spinel trihafnium tetranitride was studied in PBEsol, where its volume equals 13.0 Å³/atom. Experimentally, Hf3N4 (I-43d) has a volume of 10.75 Å³/atom (diffraction).

copper ((110)-plane biaxial strain: +3%, cell clamped out of plane) was studied in PBE, where its density of states within about 0.2 eV of the Fermi level equals 0.315 states/eV per atom, its mean Fermi velocity equals 10.76 10⁵ m/s and its mean in-plane stress, positive in tension equals 7.954 GPa.

AlCuTi₂ [P4/mmm] was studied in PET-OMat-S (machine-learned potential), where its formation energy equals -0.24 eV/atom.

Within HSE06, an isolated sheet of MoSTe₃W is found to have an ionization potential of 5.21 eV.

Fe₅Ti₃ [Im3̄m] was studied in r2SCAN (remark: doubtful), where its magnetic moment equals 0.75 μB/atom.

Ge₃SiSn₂ [P3m1] was studied in PBEsol, where its density of states within about 0.2 eV of the Fermi level equals 0.055 states/eV per atom.

Within PBE, LuO₃Y [I4/mcm] is found to have a formation energy of -3.14 eV/atom.

Cl₂CuF₂Lu [P4mm] was studied in PBE+D3(BJ), where its electron effective mass equals 0.38 m_e.

Al₂Co₃Eu [P6/mmm] was studied in PBE+U, where its largest spin moment on one atom equals 6.700 μB.

CaCu₅ [P6/mmm] (+1% equibiaxial strain in (112̄0)) was studied in PBEsol (remark: doubtful), where its mean in-plane stress, positive in tension equals 1.793 GPa.

Within PBE+D3(BJ), beta-anhydrous magnesium chloride is found to have a volume of 22.2 Å³/atom. When it is measured, the volume is 22.68 Å³/atom (diffraction).

Within PBEsol, γ-bismuth tin oxide (+3% equibiaxial strain in (001)) (remark: doubtful) is found to have an energy relative to the unstrained cell of 20.42 meV/atom.

Within PBE, CuPt-ordered InGaAs2 [R3m] (remark: doubtful: differences from other cells or methods may come from unequal k-meshes, smearings or other settings) is found to have an energy relative to the P3m1 structure of -13.22 meV/atom.

CSe₄Sn [C2/m] was studied in PBEsol, where its formation energy equals 0.32 eV/atom.

Al₇GaP₈ [Pm] was studied in HSE06, where its calculated band gap equals 2.51 eV.

Within PBEsol+D3(BJ), LiGa3 [Pm-3m] is found to have a density of states within about 0.2 eV of the Fermi level of 0.313 states/eV per atom.

Within PET-MAD-S 1.6+D3(BJ) (machine-learned potential), Hg₂MgS₄Zn [P3m1] (P3m1 ordering, 30% unlike pairs) is found to have an energy relative to the P3m1 order with 40% unlike pairs of 0.313 meV/atom.

Within HSE06, hafnium(IV) silicate [F4̄3m] is found to have a calculated band gap of 6.31 eV. Measurements on HfSiO4 (amorphous) find a band gap of 6.0 eV.

La2FeScO6 [P4/mmm] (on the lattice of La2FeAlO6) was studied in PBE, where its calculated band gap equals 0.00 eV.

Within TPSS, HfMoSi [Pnma] is found to have a density of states within about 0.4 eV of the Fermi level of 0.424 states/eV per atom.

Within PET-OMat-S (machine-learned potential), Ga₄N [Pm3̄m] is found to have a lowest optical phonon at the zone centre (negative if imaginary) of -140.3 cm⁻¹.

Within PBE, CaSe₂Sn [R3̄m] is found to have a lattice constant a of 4.262 Å, a lattice constant c of 21.10 Å, a density of 4.753 g/cm³, a mean distance to the nearest neighbour of 3.009 Å, a shortest distance from Ca to its first shell of neighbours of 2.992 Å and a longest distance from Ca to its first shell of neighbours of 2.992 Å.

Within PET-OMAD-S (machine-learned potential), AlN₄Sc₂Y [P2/m] is found to have a shear modulus (Hill average) of 128.0 GPa, a Young's modulus (Hill average) of 314.2 GPa, a Poisson's ratio (Hill average) of 0.227, a longitudinal speed of sound in a polycrystal of 8.708 km/s, a transverse speed of sound in a polycrystal of 5.175 km/s and an elastic Debye temperature of 758.7 K.

chalcopyrite silver aluminium diselenide (-4.5% equibiaxial strain in (100)) was studied in PET-OMAD-S+D3(BJ) (machine-learned potential), where its energy relative to the unstrained cell equals 14.72 meV/atom and its mean in-plane stress, positive in tension equals -2.319 GPa.